TiPdZn2 [F-43m], (110) surface, 4.3 Å film by DFT-HSE06 (remark: doubtful: it includes the strain energy of another functional's geometry) -> E_surf 1.47 J m-2
hexagonal lanthanum orthophosphate, neutral Cu in an interstitial position, 36-atom cell by DFT-PBEsol -> total spin magnetic moment of the cell 1 μB, maximum spin magnetic moment on a single atom 0.142 μB
ZrTi2Sn2S10, As incorporated on the S sublattice (next to 3 Ti) in a sheet, 1 in 30 by DFT (LDA) -> computed largest gap near EF 0.276 eV, computed energy gap between occupied and unoccupied states 0.000 eV
majindeite (Mg2Mo3O8), Zn incorporated on the Mo sublattice, 1 in 6 by r2SCAN+D3(BJ)-ATM (remark: doubtful: a label or description may not fit the structure that was computed) -> substitution energy 1.73 eV
(0001) α-hafnium surface, 12.5 Å film by rSCAN -> D(E) averaged from about 0.2 eV below to about 0.2 eV above EF 1.082 states/eV per atom
monoclinic CdHg2SeTe2 [C2] by DFT-r2SCAN -> atomic volume 31.5 Å3/atom
(010) monoclinic Ca3Ag2Ge4 surface [C2/m], 4.4 Å film by DFT-r2SCAN -> computed band gap 0.00 eV
trigonal Sc3CoAl3Sn2 [P31m], neutral C in an interstitial position, 27-atom cell by BEEF-vdW -> D(E) averaged from about 0.4 eV below to about 0.4 eV above EF 0.464 states/eV per atom
cubic MgTiIrRh [F-43m], neutral Ir antisite on the Mg site, 32-atom cell by r2SCAN+SOC -> D(E) averaged from about 0.4 eV below to about 0.4 eV above EF 0.390 states/eV per atom
tetragonal gallium(III) nitride (GaN) [P4_2/mnm] by DD-RSH-CAM -> computed largest gap near EF 3.724 eV, computed energy gap between occupied and unoccupied states 3.724 eV [observed: GaN (P63mc): band gap 3.42 eV (direct)]
B1 aluminum nitride by DFT-PBEsol -> atomic volume 8.3 Å3/atom [observed: AlN (P63mc): volume 10.43 Å³/atom (diffraction)]
trigonal Bi2Sb4S2Te7 [P3m1], neutral Te vacancy (site 3 of 7), 45-atom cell, from the pure elements by TM (remark: doubtful: it includes the strain energy of another functional's geometry) -> formation enthalpy 1.43 eV
tetragonal Pt5Ag4 [I4/mmm] by DFT-PBEsol -> atomic volume 15.6 Å3/atom
bismuth(III) telluride (Bi2Te3), neutral Te vacancy (site 3 of 3) in a sheet, 30-atom cell by DFT-HSE06 -> ionisation energy 5.09 eV
orthorhombic La2Ni2Au [Cmmm], Ba incorporated on the La sublattice, 12.5% Ba by r2SCAN+rVV10 -> D(E) averaged from about 0.4 eV below to about 0.4 eV above EF 0.734 states/eV per atom
tetragonal HfTa2N [P4/nmm] by DFT-PBEsol (remark: without LO-TO splitting) -> top zone-centre optical mode 578 cm⁻¹
(11-20) trigonal K3Cl2I surface [P-3m1], 11.4 Å film by N12-SX -> computed band gap 4.39 eV
Mg2YPd4Al [R-3m], (10-10) surface, 3.9 Å film by DFT-PBEsol (remark: doubtful) -> D(E) averaged from about 0.2 eV below to about 0.2 eV above EF 0.439 states/eV per atom
rhombohedral NaBa3SbO6 [R-3c], neutral Na vacancy, 44-atom cell, from the pure elements by DFT-PBEsol -> formation enthalpy 3.73 eV
tetragonal HfRuNiSi2 [I-4m2] by DFT-HSE06 -> computed band gap 0.00 eV
(11-20) trigonal CdZn2S2Te surface [P3m1], 8.1 Å film by DFT-PBEsol -> E_surf 0.31 J m-2
(110) tetragonal Pd4Cu surface [I4/mmm], 7.7 Å film by DFT-HSE06 -> computed band gap 0.00 eV
Mg2Cd3Te5 [Imm2], (100) surface, 4.6 Å film by DFT-r2SCAN -> computed direct band gap 2.772 eV [observed: Cd0.6Mg0.4Te (alloy, F-43m): band gap 2.35 eV (film, 5 K)]
trigonal FeAlF6 [P-31c], neutral Fe antisite on the Al site, 48-atom cell by r2SCAN+rVV10 -> total spin magnetic moment of the cell 35 μB, maximum spin magnetic moment on a single atom 4.209 μB